DFT results

formula; symmetry; theory; remark; calculated energy gap [eV]; measured
ScSe5; P21/c; HSE06; -; 1.67; -
ZrNb3C4; R-3m, no. 166; r²SCAN; -; 0.00; -
BaSn2Cl6; C2/m, no. 12; r2SCAN+rVV10; -; 3.48; -
Hf3C2O; C2/m, no. 12; r²SCAN; -; 0.00; -
ilmenite-type CuVO3; R-3, no. 148; r2SCAN+rVV10; -; 0.70; -
rock-salt SnSe; Fm-3m; HSE06; without spin-orbit coupling; 0.00; SnSe (phase not stated): band gap 0.9 eV (indirect, bulk)
fluorite-type SrCl2; Fm-3m; HSE06; -; 6.67; band gap 7.5 eV (Cl K and L2)
Ca2BN2Cl; Pnma, no. 62; DD-RSH-CAM; -; 5.73; band gap 3.99 eV (powder, diffuse reflectance)
cubic aluminium fluoride; -; HSE06; -; 10.12; AlF3 (R-3c): band gap 11.0 eV (approximate value)
CaW3O9; P21/m; HSE06; -; 0.00; -
LiAlGeSe4; I-4, no. 82; HSE06; -; 2.73; -
GeSiO4; C2221, no. 20; HSE06; -; 6.43; -